Q: What does GGA-PBEsol give for La2Dy2Ge2O (I4/mmm)?
A: The average volume per atom is 23.7 Å^3/atom.

Task: estimate the BEEF-vdW result for Mg3Hg4Se2Te5 (R3m) (uniaxial [0001] strain of -1.6%).
Answer: average volume per atom 34.2 Å^3/atom

Task: estimate the HSEsol result for SrPtO3 (Imma).
Answer: average volume per atom 12.1 Å^3/atom

Task: estimate the HISS result for Y3Si2C2 (I4/mmm).
Answer: average volume per atom 17.8 Å^3/atom

Q: What does PET-OMat-S (machine-learned potential) give for LaCuSi (P4/nmm)?
A: The average volume per atom is 20.9 Å^3/atom.
Experimentally, LaCuSi (P63/mmc) has a volume of 21.41 Å³/atom (diffraction).

Q: What does GGA-PBEsol give for Rh?
A: The average volume per atom is 13.5 Å^3/atom.
Experimentally, it has a volume of 13.75 Å³/atom (diffraction).

Q: What does GGA-PBEsol give for Sc2Hf2CoIrCu2 (P-4m2) (+4.5% biaxial strain in the (100) plane)?
A: The average volume per atom is 16.8 Å^3/atom.

Q: What does GGA-PBEsol give for Cu2HgSiS2TeSe (P1) (ε_biax = -3% in the (001) plane)?
A: The average volume per atom is 21.1 Å^3/atom.

Q: What does GGA-PBEsol give for Zr2WTi2C5 (R-3m) (at 8 gigapascals)?
A: The average volume per atom is 10.7 Å^3/atom.

Task: estimate the MS-PBEl result for Rh3MnAs4 (Pm) (remark: doubtful).
Answer: average volume per atom 15.2 Å^3/atom

Q: What does PET-OMat-S (machine-learned potential) give for MnCo2Ge (Fm-3m) (ε_biax = -1.6% in the (001) plane)?
A: The average volume per atom is 11.6 Å^3/atom.

Task: estimate the r2SCAN meta-GGA result for SrRu2O6 (P-31m) (+1.5% biaxial strain in the (11-20) plane).
Answer: average volume per atom 13.9 Å^3/atom